DFT results

Compound	Space group	Case	Method	Mean lattice thermal conductivity at 300 K by the Boltzmann equation in a learned potential [W/(m K)]	Lattice thermal conductivity in its best direction at 300 K by the Boltzmann equation in a learned potential [W/(m K)]	Lattice thermal conductivity in its worst direction at 300 K by the Boltzmann equation in a learned potential [W/(m K)]	Ratio of the best direction's lattice thermal conductivity to the worst's at 300 K by the Boltzmann equation in a learned potential	Mean lattice thermal conductivity with one isotope of each element at 300 K by the Boltzmann equation in a learned potential [W/(m K)]	Mean width of the phonons, as a share of their frequency, at 300 K by the Boltzmann equation in a learned potential [%]	observed
CuAlO2	P6_3/mmc	temperature: 300	Boltzmann equation in PET-MAD, on a structure that the potential relaxed and DFT didn't	57.07	66.19	52.51	1.26	58.39	0.90	CuAlO2 (delafossite, R-3m): thermal conductivity = 3.5 W/(m K) (298 K, bulk material)
NaVW2S6	P63/mcm	temperature: 300	Boltzmann equation in PET-MAD, on a structure that the potential relaxed and DFT didn't	8.63	12.63	0.63	20.20	8.81	0.84	-
MnPtO4	P2/m	temperature: 300	Boltzmann equation in PET-OMat, on a structure that the potential relaxed and DFT didn't	12.17	21.69	5.96	3.64	12.21	2.29	-
Sm2O3	Ia-3	temperature: 300	Boltzmann equation in PET-OMat, on a structure that the potential relaxed and DFT didn't	8.95	8.95	8.95	1.00	9.09	1.87	thermal conductivity = 2.07 W/(m K) (cubic, Mn2O3 type)
NaNbO2	P6_3/mmc	temperature: 300	Boltzmann equation in PET-MAD, on a structure that the potential relaxed and DFT didn't	27.93	38.04	7.71	4.94	27.94	1.04	-
ZnSe	F-43m	temperature: 300, grain: 20	Boltzmann equation in PET-MAD, on a structure that the potential relaxed and DFT didn't	21.61	21.61	21.61	1.00	23.00	0.88	thermal conductivity = 0.19 W/(cm K), or 19 W/(m K) (300 K, lattice part)
RbAuSnTe3	Ibam	temperature: 300	Boltzmann equation in PET-MAD, on a structure that the potential relaxed and DFT didn't	0.27	0.39	0.21	1.84	0.28	6.15	-
TeSe2	R-3m	temperature: 300	Boltzmann equation in PET-MAD, on a structure that the potential relaxed and DFT didn't	2.34	3.29	0.43	7.67	2.35	7.84	-
MgO	Fm-3m	temperature: 300	Boltzmann equation in PET-OMat, on a structure that the potential relaxed and DFT didn't	44.60	44.60	44.60	1.00	49.27	0.94	thermal conductivity = 60 W/(m K) (295 K)
KAgAl2S4	Pbca	temperature: 300	Boltzmann equation in PET-MAD, on a structure that the potential relaxed and DFT didn't	0.57	0.68	0.48	1.41	0.57	7.13	-
KZnAlAs2	I-4m2	temperature: 300	Boltzmann equation in PET-MAD, on a structure that the potential relaxed and DFT didn't	3.28	4.38	1.08	4.05	3.30	2.14	-
Sr3Pb3Cu3Sn3SbS16	R3c	temperature: 300	Boltzmann equation in PET-MAD, on a structure that the potential relaxed and DFT didn't	0.41	0.42	0.40	1.07	0.41	6.83	-
MgZnPI	P-3m1	temperature: 300	Boltzmann equation in PET-MAD, on a structure that the potential relaxed and DFT didn't	2.40	3.29	0.62	5.28	2.42	4.01	-
Lu5Y5Ni4Pt4Au2Sn2Bi4Sb4	I-4	temperature: 300	Boltzmann equation in PET-MAD, on a structure that the potential relaxed and DFT didn't	1.86	1.89	1.85	1.02	1.86	1.10	-
RbAgSe	P6_3/mmc	temperature: 300	Boltzmann equation in PET-MAD, on a structure that the potential relaxed and DFT didn't	1.36	1.61	0.85	1.89	1.37	3.30	-
Ru3IrAs9Te3	R3	temperature: 300, grain: 50	Boltzmann equation in PET-MAD, on a structure that the potential relaxed and DFT didn't	10.57	11.08	10.31	1.07	10.75	0.30	-
Cu2MgO4	I4_1/a	temperature: 300	Boltzmann equation in PET-MAD, on a structure that the potential relaxed and DFT didn't	5.03	5.36	4.37	1.23	5.08	3.00	-
Mg16Cr3S19	R3	temperature: 300	Boltzmann equation in PET-OMat, on a structure that the potential relaxed and DFT didn't	2.78	2.97	2.69	1.11	2.79	2.94	-
SrGa2O4	P2_1	temperature: 300	Boltzmann equation in PET-MAD, on a structure that the potential relaxed and DFT didn't	2.01	2.33	1.73	1.34	2.02	2.76	-
LuTaO4	P2/c	temperature: 300	Boltzmann equation in PET-MAD, on a structure that the potential relaxed and DFT didn't	5.52	7.07	3.29	2.15	5.53	2.20	-
KNbO2	R3m	temperature: 300	Boltzmann equation in PET-MAD, on a structure that the potential relaxed and DFT didn't	27.74	36.91	9.40	3.93	28.25	0.60	-
LiBaH3	Pm-3m	temperature: 300	Boltzmann equation in PET-MAD, on a structure that the potential relaxed and DFT didn't	6.81	6.81	6.81	1.00	6.97	4.30	-
LiCaN	Pnma	temperature: 300	Boltzmann equation in PET-MAD, on a structure that the potential relaxed and DFT didn't	8.70	11.73	6.58	1.78	8.83	2.11	-
WO3	P6_3	temperature: 300	Boltzmann equation in PET-MAD, on a structure that the potential relaxed and DFT didn't	4.56	7.51	3.09	2.43	4.71	3.21	-
Mg2TeS	I-42d	temperature: 300	Boltzmann equation in PET-MAD, on a structure that the potential relaxed and DFT didn't	10.99	11.31	10.36	1.09	11.47	0.73	-
Ba4Sr7GaSb9	Iba2	temperature: 300	Boltzmann equation in PET-MAD, on a structure that the potential relaxed and DFT didn't	0.36	0.38	0.32	1.20	0.36	4.24	-
CaPtO3	R-3	temperature: 300	Boltzmann equation in PET-MAD, on a structure that the potential relaxed and DFT didn't	6.92	7.97	4.83	1.65	6.94	2.24	-
Sc6WO12	R-3	temperature: 300	Boltzmann equation in PET-MAD, on a structure that the potential relaxed and DFT didn't	2.53	2.61	2.36	1.11	2.53	3.42	-
Sn2Ge	Cmcm	temperature: 300	Boltzmann equation in PET-MAD, on a structure that the potential relaxed and DFT didn't	7.17	8.21	5.17	1.59	7.41	1.09	-
Be5SeS4	I-4	temperature: 300	Boltzmann equation in PET-MAD, on a structure that the potential relaxed and DFT didn't	59.45	60.65	57.06	1.06	69.21	0.30	-
CaCeY2N4	C2/m	temperature: 300	Boltzmann equation in PET-OMat, on a structure that the potential relaxed and DFT didn't	6.95	8.46	5.85	1.45	6.96	2.51	-
CeHf7O16	P2	temperature: 300	Boltzmann equation in PET-OMat, on a structure that the potential relaxed and DFT didn't	5.36	5.75	4.93	1.17	5.37	1.97	-